First-principles data

When AuSbO2 [P63/mmc] is calculated with optB88-vdW, the cell volume per atom is 18.0 Å^3/atom.

When C4H6N2O2Ge [Pmmn] is calculated with HSE06+D3, the cell volume per atom is 11.4 Å^3/atom.

We ran PET-OMat-S (machine-learned potential) on PdCs2F6 [Fm-3m, No. 225] and found that its cell volume per atom is 21.8 Å^3/atom. Experiment gives it a volume of 20.25 Å³/atom (diffraction).

When Nb5Ni [Cmmm] (+2% uniaxial strain along [001]) is calculated with r2SCAN, the cell volume per atom is 16.8 Å^3/atom. In the lab, unstrained Nb5Ni (Fd-3m) shows a volume of 16.44 Å³/atom (diffraction).

We ran r2SCANh on MnNa2F6 [P-31m, No. 162] (spins antiparallel between neighbouring (10-10) planes) and found that its cell volume per atom is 12.2 Å^3/atom.

When SnAgRhZr [F-43m, No. 216] is calculated with MS1, the cell volume per atom is 17.9 Å^3/atom.

When WUB4 [Cmmm, No. 65] (biaxial ε∥ = +2%, (001) plane) is calculated with HSE06 (remark: doubtful), the cell volume per atom is 10.8 Å^3/atom.

We ran r2SCAN+D3(BJ) on Mo3NbSe7Te [P3m1, No. 156] (biaxial ε∥ = +1%, (0001) plane) and found that its cell volume per atom is 21.7 Å^3/atom.

When 1T-PtS2 [P-3m1] (+2% biaxial strain in the (10-10) plane) is calculated with GFN1-xTB (tight binding), the cell volume per atom is 17.5 Å^3/atom. When unstrained PtS2 (P-3m1) is measured, the volume is 18.26 Å³/atom (diffraction).

When Pb4Pd [Ccce, No. 68] is calculated with MACE-MPA-0 (machine-learned potential), the cell volume per atom is 28.6 Å^3/atom.

We ran r2SCAN on Mo2La2C3 [C2/m, No. 12] and found that its cell volume per atom is 16.5 Å^3/atom.

When ζ-Mn2N [Pbcn] is calculated with SevenNet-0 (machine-learned potential), the cell volume per atom is 9.8 Å^3/atom.

We ran PBEsol on Ta5Nb2 [I4/mmm, No. 139] and found that its cell volume per atom is 17.6 Å^3/atom.

When GaYO3 [Pm-3m, No. 221] is calculated with r2SCAN, the cell volume per atom is 11.0 Å^3/atom.

When Bi2Ge3O9 [P63/m, No. 176] (biaxial ε∥ = +0.5%, (0001) plane) is calculated with PBEsol, the cell volume per atom is 14.9 Å^3/atom. When unstrained Bi2Ge3O9 (P63/m) is measured, the volume is 14.86 Å³/atom (diffraction).

We ran r2SCAN on NiCo3 [I4/mmm, No. 139] (under uniaxial strain of +2% in the [110] direction) and found that its cell volume per atom is 10.8 Å^3/atom.

We ran PET-OMat-S (machine-learned potential) on GaZnTi6 [Pm-3, No. 200] (biaxial ε∥ = +3%, (001) plane) and found that its cell volume per atom is 17.0 Å^3/atom.

When BiKBaTe3 [P21/m, No. 11] is calculated with PET-MAD-S 1.6 (machine-learned potential), the cell volume per atom is 39.8 Å^3/atom.

When CuInSe [R-3m, No. 166] is calculated with MACE-MPA-0 (machine-learned potential), the cell volume per atom is 27.1 Å^3/atom. Experimentally, CuInSe (F-43m) has a volume of 16.16 Å³/atom (diffraction).

We ran r2SCAN on Al5NiRu4 [C2/m, No. 12] (under uniaxial strain of -3% in the [010] direction) and found that its cell volume per atom is 12.8 Å^3/atom.

We ran PET-OMat-S (machine-learned potential) on AlCr2Ta2C3 [P63/mmc, No. 194] and found that its cell volume per atom is 11.5 Å^3/atom.

When NiFeHfSi2 [I-4m2, No. 119] is calculated with WC, the cell volume per atom is 13.3 Å^3/atom.

We ran HSE06+D3 on W2SSe2Te [P3m1, No. 156] (biaxial ε∥ = +0.8%, (0001) plane) and found that its cell volume per atom is 20.9 Å^3/atom.

We ran SevenNet-0 (machine-learned potential) on AgPrO3 [R-3c, No. 167] and found that its cell volume per atom is 13.5 Å^3/atom.